First-principles data

## VSi2 (Fm-3m)
r²SCAN results
N(E) within ~0.2 eV of E_F: 0.848 states/eV per atom
⟨v_F⟩: 4.159 10⁵ m/s
Drude ħω_p (rms average over x, y and z): 5.521 eV
orientation-averaged ρλ product: 8.278 10⁻¹⁶ Ω m²
E − E(P6422): 732.7 meV per atom
lab value: VSi2 (P6222): plasma energy 2.75 eV (Drude fit to optical constants)

## F (P63/m), at 2 GPa
HSE06+D3 results
remark: doubtful: the pseudopotential, basis or grid may have caused an error
lattice parameter along the a axis: 8.209 angstrom
c-axis length: 2.917 angstrom
ρ: 2.224 g/cm^3
relative change in volume ΔV/V_0: -19.15 %
lab value: F2 (solid) at ambient pressure: density 1.9 g/cm³

## Rb₂InGaH₄ (No. 38)
optB88-vdW results
CBM effective mass: 0.11 m0

## Sc2Te2Se (Cc), +1.5% shear strain between [010] and [001]
MS1 results
E(ε) − E(0): 0.623 meV per atom
shear stress: 0.492 GPa

## LaYAuZn (F-43m)
GGA-PBEsol results
ρ: 8.476 g/cm^3
nearest-neighbor distance averaged over all atoms: 3.148 angstrom
lattice parameter along the a axis: 7.269 angstrom
mean distance between the gold site and the 8 closest atoms: 3.148 angstrom

## HgTl2PbCl4 (C2/m)
r²SCAN results
mean distance between the thallium site and the 8 closest atoms: 3.299 angstrom

## tetragonal AgGaS₂, +0.75% [001] uniaxial strain
r²SCAN results
average lateral strain: -0.298 %

## In₂GaAlP₄ (No. 6), -1% [010] uniaxial strain
SCAN+rVV10 results
average volume per atom: 22.6 Å3/atom